First-principles data

formula & symmetry & system & theory & result & experiment \\
\hline
C6H6IP & P21/m & -0.8% uniaxial strain parallel to [010] & HSE06+D3 & computed direct gap Eg,dir 3.863 eV & - \\
Br2ClCs2INi & Pm & in the Cs2PtIClBr2 lattice & RS-DDH & computed direct gap Eg,dir 4.550 eV & - \\
C2N2Te3 & Pnma & +3.6% biaxial strain in (100), no Poisson relaxation & rVV10 & computed direct gap Eg,dir 1.337 eV & - \\
K4Mg2SiSn & Amm2 & - & HSE06 & computed direct gap Eg,dir 0.805 eV; directionally averaged hole effective mass (harmonic mean) 0.883 mₑ & - \\
In2Mg2O5 & P-3m1 & - & HSE06 & computed direct gap Eg,dir 3.576 eV & - \\
SnGeSeTe & R3m & +3% uniaxial strain along [0001], other dimensions held & HSE06 & computed direct gap Eg,dir 0.681 eV & - \\
C12H4F4Cl2O2 & P-1 & - & HSE06+D3 & computed direct gap Eg,dir 2.699 eV; directionally averaged hole effective mass (harmonic mean) 2.475 mₑ & - \\
tetragonal urea (CH4N2O) & - & at p = 4 GPa & HSE06+D3 & computed direct gap Eg,dir 6.929 eV; directionally averaged hole effective mass (harmonic mean) 4.270 mₑ & CH4N2O (P-421m) at ambient pressure: optical gap 6.18 eV (optical data) \\
MgS2Zn & P-4m2 & +1.5% biaxial strain in (001), no Poisson relaxation & HSE06 & computed direct gap Eg,dir 3.615 eV; strain energy per atom 3.873 meV atom⁻¹; direction-averaged in-plane stress σip (positive for tension) 2.086 GPa & - \\
AlIn5P5Sb & Pmm2 & +1% uniaxial strain parallel to [100] & HSE06 & computed direct gap Eg,dir 0.924 eV & - \\
AlKTe2 & P42/m & - & M08-SO & computed direct gap Eg,dir 4.894 eV & - \\
C12H12Cl4N2Ni & P-1 & in the C12H12Cl4N2Pd lattice & HSE06+D3(BJ) & computed direct gap Eg,dir 2.304 eV & - \\
Ba3O5Zn2 & Immm & - & PBEsol & computed direct gap Eg,dir 0.293 eV & - \\
Br2H2Hf2SeTe & Pm & - & GW (G₀W₀@r²SCAN) & computed direct gap Eg,dir 2.785 eV; median optical excitation energy 6.140 eV & - \\
Cs2TlCl5 & I4mm & +1.5% uniaxial strain along [110] & r²SCAN0 & computed direct gap Eg,dir 4.632 eV; strain energy per atom 0.178 meV atom⁻¹; σ_uniaxial (tensile > 0) 0.149 GPa & - \\
Br4SW & P-1 & - & HSE06+D3(BJ) & computed direct gap Eg,dir 2.252 eV; median optical excitation energy 5.184 eV & - \\
CHN5O3 & Cc & -1.6% uniaxial strain parallel to [001] & HSE06+D3 & computed direct gap Eg,dir 4.873 eV & - \\
C6H9N3S2 & P21 & -1.5% biaxial strain in the (001) plane & rVV10 & computed direct gap Eg,dir 1.645 eV & - \\
CCuNO & P21/m & - & HSE06+D3 & computed direct gap Eg,dir 4.570 eV; directionally averaged hole effective mass (harmonic mean) 1.680 mₑ & - \\
CaNb2O8Zr & I-4m2 & shear strain of +3% between the [110] and [001] directions & r2SCAN & computed direct gap Eg,dir 3.685 eV & - \\
Xe & Im-3m & at p = 1 GPa & HSE06+D3 & computed direct gap Eg,dir 7.437 eV; median optical excitation energy 11.26 eV & Xe (fcc, Fm-3m) at ambient pressure: band gap 9.3 eV \\
antifluorite GeMg2 & - & - & HSE06@PBE & computed direct gap Eg,dir 1.709 eV & smallest direct gap 1.6 eV (fluorite, Γ15 to Γ1 transition, from optical spectra) \\
C18H10Cl2 & P-1 & - & TASK & computed direct gap Eg,dir 1.477 eV & - \\
RaCaScPO6 & F-43m & - & HSE06 & computed direct gap Eg,dir 5.350 eV & - \\